CuC5N2H5I (P-1): calculated and measured properties

Volume: calculated: r2SCAN+rVV10 11.7 Å³/atom | experiment: 12.04 Å³/atom (200 K, diffraction)